Computed values

Compound	Symmetry	System	lab value	Theory	Remark	Result
K	Im-3m	-	bulk modulus 3.2 GPa (isothermal)	DFT (PBEsol)	-	K0 4 GPa
YbAl2	Fd-3m	-	a = 7.884 Å (powder XRD)	B3LYP	-	cell parameter a 8.030 Å
chalcopyrite CuGaTe2	I-42d	-	bulk modulus 44 GPa (chalcopyrite)	r2SCAN0	-	K0 56 GPa
rock-salt AgF	-	-	band gap 2.8 eV (rocksalt, indirect)	revPBE+D3	-	calculated electronic band gap 0.00 eV
Sm2Mn3Sb4S12	C2/m	-	volume 22.05 Å³/atom (293 K, diffraction)	vdW-DF-cx	-	cell volume per atom 21.0 Å3/atom
α-ZrW2O8	-	-	C11 127.6 GPa (alpha, cubic, single crystal, 300 K, pulse-echo ultrasound), C12 75.5 GPa (0 K, resonant ultrasound)	r2SCAN+D4	-	shear modulus (isotropic average) 31.9 GPa; polycrystalline elastic modulus E 86.4 GPa; isotropic Poisson's ratio 0.356; stiffness matrix element C11 155 GPa; stiffness matrix element C12 72.1 GPa; stiffness matrix element C13 72.1 GPa
K2EuGeSe5	P21/c	-	-	BLYP	it relaxed far from the starting structure	cell parameter a 12.151 Å; cell parameter along the b axis 10.435 Å; c lattice constant 9.277 Å; angle β between lattice vectors a and c 90.10 degrees
Re2C	P63/mmc	-	-	BEEF-vdW	-	stiffness matrix element C33 926 GPa; stiffness matrix element C44 248 GPa; stiffness matrix element C66 250 GPa
terbium iron garnet (Tb3Fe5O12)	-	-	volume 12.02 Å³/atom (diffraction)	DFT-LDA	-	cell volume per atom 11.1 Å3/atom
CsCl-type ScRu	-	-	volume 16.43 Å³/atom (diffraction)	HSEsol	-	cell volume per atom 15.8 Å3/atom
monoclinic CrCl3	-	-	optical gap 3.1 eV (monoclinic layered, optical transmission)	revPBE+D3	D3 may have made this false	calculated electronic band gap 1.88 eV
full-Heusler LiPd2Ge	-	-	-	SCAN	-	formation energy -0.65 eV per atom
orthorhombic LaGaO3	-	-	-	r2SCAN meta-GGA	-	clamped-ion dielectric permittivity ε(∞) 4.62
h-HoMnO3	-	-	-	r2SCAN meta-GGA	-	K0 174 GPa
delafossite CuCrO2	-	-	bulk modulus 156 GPa (delafossite, rhombohedral, powder, high-pressure XRD)	DFT-LDA	-	K0 160 GPa
orthoferrite TmFeO3	-	-	-	r2SCAN+D3, with HSE06's ε∞	-	static dielectric constant 27.4
LaTe3	Cmcm	-	-	r2SCAN meta-GGA	-	atomisation energy per atom 3.92 eV per atom
Ir	-	-	C44 256 GPa (single crystal, 300 K)	SCAN	-	stiffness matrix element C33 702 GPa; stiffness matrix element C44 298 GPa; stiffness matrix element C66 298 GPa
CaFe4Sb12 skutterudite	-	-	-	revPBE	-	longitudinal velocity of sound 4.42 km/s; vT 2.56 km/s; ΘD 293 K
Nb3Au	Pm-3n	-	a = 5.203 Å (A15, arc-melted, annealed 1 week at 1400 C)	SCAN	-	cell parameter a 5.193 Å
pyrite-type OsS2	Pa-3	on the r2SCAN structure	-	mTASK	-	calculated smallest direct gap 0.65 eV
hcp Ho	-	-	bulk modulus 40.2 GPa (hexagonal)	optB86b-vdW	-	K0 44 GPa
MgO	-	-	formation enthalpy -601.7 kJ/mol (NaCl type, 298 K)	r2SCAN+D4	-	formation energy -3.02 eV per atom
alpha-TeO2	-	on the r2SCAN structure	smallest direct gap 3.79 eV (alpha-TeO2 (paratellurite), powder, diffuse reflectance spectroscopy)	HISS	-	calculated smallest direct gap 4.82 eV